DFT results

[HSE06+D3] karrooite (MgTi2O5) (space group Cmcm): formation energy from the elements = -3.16 eV atom⁻¹ [experiment: formation enthalpy = -2508 kJ/mol, or -3.249 eV/atom (powder, 298 K, quoted from thermochemical tables)]
[vdW-DF2] Ca12Al14O33 (space group I-4): formation energy from the elements = -3.46 eV atom⁻¹ [experiment: Ca12Al14O33 (I-43d): formation enthalpy = -19414 kJ/mol (298 K)]
[vdW-DF-cx] EuCdGeS4 (space group No. 40): formation energy from the elements = -1.02 eV atom⁻¹
[DFT (PBEsol)] YGa2 intermetallic (space group No. 191): formation energy from the elements = -0.72 eV atom⁻¹ [experiment: formation enthalpy = -204 kJ/mol (give or take 0.024, by direct synthesis calorimetry)]
[BLYP] rutile-type RuO2: formation energy from the elements = -1.15 eV atom⁻¹ [experiment: formation enthalpy = -305.1 kJ/mol (298 K, Kubaschewski thermochemical tables)]
[DFT (PBE)] C15 HfMo2: formation energy from the elements = -0.16 eV atom⁻¹ [experiment: formation enthalpy = -19.2 kJ/mol (powder, high-temperature direct synthesis calorimetry)]
[HSE06 hybrid DFT] Zn2P2S6 (space group No. 12): formation energy from the elements = -0.51 eV atom⁻¹
[revTPSS] tistarite (Ti2O3): formation energy from the elements = -2.94 eV atom⁻¹ [experiment: formation enthalpy = -1535.5 kJ/mol (298 K)]
[DFT (PBE)] alpha-quartz GeO2 (space group P3121): formation energy from the elements = -1.58 eV atom⁻¹ [experiment: formation enthalpy = -557.82 kJ/mol (hexagonal, 298 K)]
[HSE06 hybrid DFT] Ag2In2GeSe6 (space group Cc): formation energy from the elements = -0.48 eV atom⁻¹
[rev-vdW-DF2] Sr2Bi2O5 (space group Pnma): formation energy from the elements = -2.10 eV atom⁻¹
[vdW-DF2] rhombohedral Bi2Se3: formation energy from the elements = -0.37 eV atom⁻¹ [experiment: formation enthalpy = -140 kJ/mol (tetradymite type, 273 K)]
[AM05] TmAu3 intermetallic (space group No. 59): formation energy from the elements = -0.73 eV atom⁻¹
[MACE-MPA-0 (a learned potential that was trained on PBE), at its own relaxed structure and not DFT's] pyrite-type NiS2 (space group Pa-3): formation energy from the elements = -0.23 eV atom⁻¹ [experiment: formation enthalpy = -0.454 eV/atom (298 K)]
[PET-OMat (a learned potential that was trained on PBE), at its own relaxed structure and not DFT's] zirconium chloride ZrCl4 (space group No. 13): formation energy from the elements = -1.81 eV atom⁻¹ [experiment: formation enthalpy = -234.17 kcal/mol (298 K, chlorination calorimetry)]
[B3LYP] dolerophanite (Cu2O(SO4)): formation energy from the elements = -1.08 eV atom⁻¹ [experiment: formation enthalpy = -917 kJ/mol, or -1.188 eV/atom (powder, 298.15 K, HCl solution calorimetry)]
[rVV10] Pb4(BO3)2(SO4) (space group No. 14): formation energy from the elements = -1.78 eV atom⁻¹
[DFT (PBE)] orthorhombic ZnAs: formation energy from the elements = -0.13 eV atom⁻¹
[r2SCAN+D3] CrCl2 (space group Pnnm) (remark: D3 may have made this false): formation energy from the elements = -1.46 eV atom⁻¹ [experiment: formation enthalpy = -94.5 kcal/mol, or -1.37 eV/atom (orthorhombic, 298 K)]
[DFT-LDA] UO (space group Fm-3m): formation energy from the elements = -2.45 eV atom⁻¹
[BEEF-vdW, with its ensemble's spread] Heusler Ni2NbGa (space group Fm-3m): formation energy from the elements = -0.33 eV atom⁻¹
[DFT-LDA] fluorite-type LuH2: formation energy from the elements = -0.85 eV atom⁻¹ [experiment: formation enthalpy = -49.5 kcal/mol (from dissociation pressures)]
[rVV10] α-WB (space group No. 141): formation energy from the elements = -0.30 eV atom⁻¹ [experiment: formation enthalpy = -63 kJ/mol (α, tetragonal Bg α-MoB-type, 298 K)]
[r2SCAN+rVV10, corrected for spin-orbit coupling] strontium gold silicide SrAuSi3 (space group No. 107): formation energy from the elements = -0.41 eV atom⁻¹